Calculated properties

Measurements on unstrained Cs3Sb (DO3, Fm-3m) find a band gap of 1.6 eV. At the HSE03 level, cubic Cs3Sb (+2.4% biaxial strain in the (110) plane) shows a calculated band gap of 0.89 eV.
Experimentally, AlN (F-43m) has a band gap of 5.34 eV (zincblende). According to HSE06@PBE, cubic AlN in F-43m, #216 has a calculated band gap of 4.61 eV.
According to GW (G₀W₀@PBE), Sb2Se2Te in R-3m, #166 has a calculated band gap of 0.31 eV.
At the GW (G₀W₀@PBE) level, HfSSe in P3m1 (+2% uniaxial strain along [11-20]) shows a calculated band gap of 1.34 eV.
According to GGA-PBE, GePN3 in Amm2 has a calculated band gap of 0.76 eV.
According to GGA-PBEsol, CaPb2Zr3O9 in Amm2, #38 (-1% uniaxial strain along [010]) has a calculated band gap of 3.08 eV.
According to r²SCAN, Nb3VC3Si in P3m1, #156 (-3% uniaxial strain along [1-100]) has a calculated band gap of 0.00 eV.
According to GGA-PBE, PbCdSe2 in P3m1, #156 (at 2 GPa) has a calculated band gap of 0.89 eV.
Experimentally, Mg0.2Zn0.8O (wurtzite, P63mc) has a band gap of 3.58 eV (film, 300 K, UV-Vis transmittance and reflectance). According to HSE06@PBE, MgZn4O5 in P3m1 has a calculated band gap of 2.77 eV.
Experiment gives HfSi2 (Cmcm) a band gap of 0 eV (metallic, no gap). At the GGA-PBEsol level, HfSi2 in Fm-3m, #225 shows a calculated band gap of 0.00 eV.
At the GGA-PBE level, TlCu2TaS4 in Ama2 (+2.4% biaxial strain in the (001) plane, other dimensions held) shows a calculated band gap of 1.79 eV.
According to DFT-LDA, ordered SnS1.5Se0.5 in Cm, #8 (Cm order) has a calculated band gap of 0.76 eV.